DFT results

1. SbSiTe3 [R-3, #148]: HSE06 calculated minimum vertical gap between the valence and conduction bands 1.13 eV; vs experiment: band gap 0.6 eV (powder, optical absorption edge)
2. Ba2ZnAs2 [Ibam, #72]: HSE06 calculated minimum vertical gap between the valence and conduction bands 1.36 eV, calculated band gap including spin-orbit coupling 1.14 eV
3. KInCr2O8 [C2/m]: HSE06 calculated minimum vertical gap between the valence and conduction bands 4.06 eV
4. Sr5Si2N6 [C2/c, #15]: r2SCAN calculated minimum vertical gap between the valence and conduction bands 1.99 eV
5. wadsleyite-type Mn2GeO4: r2SCAN calculated minimum vertical gap between the valence and conduction bands 0.57 eV
6. GdScO3 [Pnma]: HSE06 calculated minimum vertical gap between the valence and conduction bands 6.20 eV
7. AgAlTeS [Cc, #9]: r2SCAN+rVV10 calculated minimum vertical gap between the valence and conduction bands 1.94 eV
8. Zn2GeS4 [I-4, #82]: HSE06 calculated minimum vertical gap between the valence and conduction bands 3.11 eV, crystal density 3.75 g cm⁻³, energy relative to competing phases 32 meV atom⁻¹
9. Tb7MnBr12 [R-3, #148]: r2SCAN (remark: 4f levels left out) calculated minimum vertical gap between the valence and conduction bands 0.50 eV
10. Dy2HfS5 [Pnma]: HSE06 (remark: 4f levels left out) calculated minimum vertical gap between the valence and conduction bands 2.00 eV
11. Sn2Sb2Se5 [P-3m1, #164]: HSE06 calculated minimum vertical gap between the valence and conduction bands 0.65 eV, crystal density 5.68 g cm⁻³, energy relative to competing phases 42 meV atom⁻¹
12. Ba5O(AsO4)3 [P6_3/m, #176]: HSE06 calculated minimum vertical gap between the valence and conduction bands 3.38 eV
13. AgZn2InS4 [I-42m]: HSE06 calculated minimum vertical gap between the valence and conduction bands 2.18 eV, calculated band gap including spin-orbit coupling 2.17 eV, crystal density 4.50 g cm⁻³, energy relative to competing phases 17 meV atom⁻¹; vs experiment: Ag0.5In0.5ZnS2 (alloy): optical gap 1.95 eV (solid solution of ZnS and AgInS2)
14. Na3TlO2 [Pnma, #62]: HSE06 calculated minimum vertical gap between the valence and conduction bands 3.08 eV
15. GeSiS4 [I-4, #82]: r2SCANh calculated minimum vertical gap between the valence and conduction bands 3.74 eV, calculated band gap including spin-orbit coupling 3.52 eV, crystal density 2.73 g cm⁻³, energy relative to competing phases 14 meV atom⁻¹
16. KInSe2 [Fdd2, #43]: HSE06+D3 calculated minimum vertical gap between the valence and conduction bands 2.46 eV, crystal density 4.31 g cm⁻³; vs experiment: KInSe2 (C2/c): optical gap 2.71 eV (at an unstated temperature, from a Tauc plot of absorption, on a film)